Compound  Symmetry  expt.  Method  Remark  ΔEf [eV/atom]
GeSi2C2Sn  P3m1  -  PW91  doubtful: it includes the strain energy of another functional's geometry  0.4
orthorhombic GeSc₂SeTe₃  Imm2  -  PET-OMAD-S (machine-learned potential)  -  -0.9
orthorhombic WVO₄  Cmmm  -  DFT-PBE  -  -2.2
hexagonal La₂TiN₂S₂  P6̄m2  -  DFT-r2SCAN  -  -1.5
TiWCu6  Pmm2  -  DFT-PBEsol  -  0.1
Na3AuH4O4  Cm  -  DFT-PBE  doubtful: it includes the strain energy of another functional's geometry  -1.0
orthorhombic HfTi₂TaSi₄  Pmmm  -  DFT-PBE  -  -0.4
hexagonal AuAg₂Sn  P6̄m2  -  SevenNet-l3i5 (machine-learned potential)  -  0.1
orthorhombic GeTi₂O₆  C222  -  DFT-PBEsol  doubtful: it includes the strain energy of another functional's geometry  -2.6
InSbSe2Te  R3m  -  PET-OMAD-S+D3(BJ) (machine-learned potential)  -  -0.3
tetragonal zirconium germanate (ZrGeO₄)  I4̄m2  -  DFT-r2SCAN  doubtful: it includes the strain energy of another functional's geometry  -2.7
monoclinic TiSiC₂  Cm  -  DFT-PBE  doubtful: it includes the strain energy of another functional's geometry  -0.1
orthorhombic Ti₂CN  Pmm2  -  AM05  doubtful: it includes the strain energy of another functional's geometry  -1.4
Al4P3As  Cm  -  DFT-PBEsol  -  -0.5
monoclinic InGa₂AlAs₄  Cm  -  DFT-PBE  -  -0.3
monoclinic Ge₃SnO₈  C2/m  -  MACE-MPA-0+D3(BJ) (machine-learned potential)  -  -1.9
ZrTa3Si4  Pmm2  -  DFT (LDA)  -  -0.4
TaSbO5  Pmc21  -  DFT-r2SCAN  -  -2.3
cubic perovskite potassium niobate  -  KNbO3 (orthorhombic perovskite, Amm2): formation enthalpy = -1336 kJ/mol, or -2.769 eV/atom (powder, 298 K, oxide melt solution calorimetry with thermochemical cycle)  DFT-PBE  -  -2.5
hexagonal In₂GaAlO₆  P6̄m2  -  PBE+D3(BJ)-ATM  -  -2.0
trigonal In₃PAsSb  P3m1  -  DFT-PBEsol  -  -0.1
orthorhombic Si₃C₂Ge  Cmc2₁  -  DFT-PBE  doubtful: it includes the strain energy of another functional's geometry  0.1
MoMn2Al8  C2/m  -  DFT-PBE  -  -0.2
hexagonal Hf₂Cr₃Ru  P6₃/mmc  -  DFT-PBE  -  -0.2